Calculated properties

Task: estimate the PET-OMat-S (machine-learned potential) result for TaAl₂W₃ (P4/mmm, no. 123).
Answer: elastic stiffness constant C44 73.09 GPa, νH 0.341, longitudinal wave velocity of the polycrystalline aggregate 4.700 km/s, polycrystalline shear wave velocity 2.310 km/s and Debye temperature from elastic constants 305.9 K

Task: estimate the optB88-vdW result for AuCN (P6mm).
Answer: calculated Eg 0.97 eV

Task: estimate the r2SCAN result for AgInSe₂ (silver indium selenide) (R-3m, no. 166) (-1.5% [1-100] uniaxial strain).
Answer: mean ε_trans 0.505 %

Task: estimate the PBEsol result for Cu₂HgCl₂Br₂ (C2, no. 5).
Answer: arithmetic mean of the Voigt and Reuss shear moduli 6.62 GPa, Hill Young's modulus EH 17.53 GPa, νH 0.323, longitudinal wave velocity of the polycrystalline aggregate 2.195 km/s and polycrystalline shear wave velocity 1.121 km/s

Q: What does optB88-vdW give for Pd₈Te (I4/mmm, no. 139) (+1% [001] uniaxial strain)?
A: The density of electronic states g(E) within roughly 0.2 eV on either side of the Fermi level is 1.054 states/eV per atom.

Task: estimate the optB88-vdW result for W₃SSe₅ (P3m1, no. 156) (keeping the Zr₃SSe₅ lattice).
Answer: calculated Eg 0.00 eV

Q: What does N12 give for CoGaSn (F-43m)?
A: The formation energy from the elements is -0.25 eV/atom.

Q: What does SevenNet-0 (machine-learned potential) give for Sc₂SnSb (R-3m, no. 166) (remark: doubtful: it relaxed to a cell whose proportions differ from the given one's by over 8%)?
A: The formation energy from the elements is -0.76 eV/atom.

Task: estimate the r2SCAN result for CoNiHg₂ (P4/mmm, no. 123).
Answer: density of electronic states g(E) within roughly 0.4 eV on either side of the Fermi level 0.569 states/eV per atom, electron spin polarization in an energy window around EF -18.64 %, frequency of the highest optical mode at Γ in the computed cell 196.3 cm⁻¹ and largest on-site spin moment 1.920 μ_B

Q: What does rVV10 give for BiAlSe₃ (R3m, no. 160)?
A: The formation energy from the elements is -0.52 eV/atom.

Task: estimate the PBEsol result for Ti₄P₅ (I4/m, no. 87).
Answer: bulk elastic modulus 110 GPa

Task: estimate the HSE06 result for Zn₄InGaO₇ (P6₃/mmc, no. 194) (ε_biax = -2.4% in the (11-20) plane).
Answer: calculated Eg 2.82 eV
In experiments on Zn4InGaO7 (amorphous), the optical gap is 2.85 eV (298 K, nominal target composition, film Zn content differs, Tauc plot).

Task: estimate the PBEsol result for BaCaLi₂Zn₂ (P-3m1, no. 164).
Answer: density of electronic states g(E) within roughly 0.2 eV on either side of the Fermi level 0.809 states/eV per atom, arithmetic mean of the Voigt and Reuss shear moduli 8.56 GPa, Hill Young's modulus EH 22.66 GPa, elastic stiffness constant C11 39.80 GPa, elastic stiffness constant C12 22.13 GPa and elastic stiffness constant C13 12.84 GPa

Q: What does PET-OMAD-S (machine-learned potential) give for TaW₃N₄ (Amm2, no. 38)?
A: The formation energy from the elements is -0.57 eV/atom.

Task: estimate the HSE06+D3(BJ) result for SiSbTe3 (R-3).
Answer: calculated Eg 0.96 eV
In the lab, it shows a band gap of 0.6 eV (powder, optical absorption edge).

Task: estimate the r2SCAN result for YLuPAsO₈ (I-4m2, no. 119).
Answer: static k value 9.3

Q: What does BEEF-vdW give for SnMgSe₂ (P6₃mc, no. 186)?
A: The V/N is 30.0 A^3/atom.

Q: What does optB88-vdW give for Ag₅BrI₄ (I4/mmm, no. 139) (ε_biax = +2% in the (110) plane)?
A: The V/N is 28.5 A^3/atom.

Q: What does PET-OMAD-S (machine-learned potential) give for MgZrRu₄ (F-43m, no. 216) (ε_biax = +2% in the (001) plane)?
A: The lowest Γ-point phonon frequency excluding acoustic modes (imaginary reported as negative) is 21.06 cm⁻¹.

Q: What does PBEsol+DMFT give for BaNiS₃ (P6₃/mmc, no. 194)?
A: The maximum long-time d-shell magnetic moment in the paramagnetic phase is 0.054 μ_B, the max. instantaneous d moment is 1.029 μ_B and the quasiparticle mass renormalization is 1.050.

Q: What does B3LYP give for AgCuIn₂Te₄ (I-42m, no. 121) (ε_biax = +2% in the (001) plane)?
A: The calculated lowest direct band-gap energy E_dir is 0.785 eV.

Q: What does PBEsol give for Mg₄IrMn (I422, no. 97)?
A: The V/N is 18.7 A^3/atom.

Q: What does LDA give for Mg2GeSiN4 (I-4)?
A: The V/N is 10.9 A^3/atom.

Task: estimate the r2SCAN result for Zr₂Fe (I4/mcm, no. 140).
Answer: V/N 18.6 A^3/atom
When it is measured, the volume is 19.01 Å³/atom (diffraction).